DFT results

| crystal | symmetry | case | functional | result | experiment |
|---|---|---|---|---|---|
| ZrNiZnSi2 | I-4m2 | - | HSE06 | density of states N(E) averaged over approximately E_F ± 0.2 eV 0.204 states/eV per atom; Hill-averaged shear modulus G_H 73.90 GPa; VRH-averaged elastic modulus E 191.1 GPa; stiffness matrix element C11 234.1 GPa; stiffness matrix element C12 109.1 GPa; stiffness matrix element C13 110.7 GPa | - |
| cubic Mn7Ru | Im-3m | - | PBEsol+SOC | density of states N(E) averaged over approximately E_F ± 0.2 eV 1.573 states/eV per atom; maximum site-projected spin moment 2.270 μ_B; largest single-atom μ_orb (magnitude) 0.034 μ_B | - |
| cubic IrMgIn3 | Pm-3m | on the lattice of CoMgIn3 | PBEsol | density of states N(E) averaged over approximately E_F ± 0.2 eV 0.428 states/eV per atom | - |
| L12 Fe3Ga | Pm-3m | - | PBEsol+SOC | density of states N(E) averaged over approximately E_F ± 0.2 eV 0.564 states/eV per atom; maximum site-projected spin moment 2.305 μ_B; largest single-atom μ_orb (magnitude) 0.059 μ_B | Fe3Ga (Fm-3m): ordered moment = 1.7 μB (for Fe) |
| monoclinic IrAu5 | C2/m | - | N12 | density of states N(E) averaged over approximately E_F ± 0.2 eV 0.561 states/eV per atom; degree of spin polarisation around E_F -12.32 %; maximum site-projected spin moment 0.488 μ_B | - |
| cubic TiIrCuIn | F-43m | +0.8% biaxial strain in the (111) plane | r2SCAN | density of states N(E) averaged over approximately E_F ± 0.2 eV 0.795 states/eV per atom; average band velocity magnitude at E_F 3.105 10⁵ m/s; energy difference ΔE with respect to the unstrained lattice 1.596 meV/atom; mean in-plane normal stress in the tension-positive convention 2.150 GPa | - |
| tetragonal Cu3BiSe4 | I-42m | - | r2SCAN | density of states N(E) averaged over approximately E_F ± 0.2 eV 0.594 states/eV per atom | - |
| cubic SrVO3 | Pm-3m | +1.5% uniaxial strain along [110] | rSCAN | density of states N(E) averaged over approximately E_F ± 0.2 eV 0.301 states/eV per atom; degree of spin polarisation around E_F 85.99 % | - |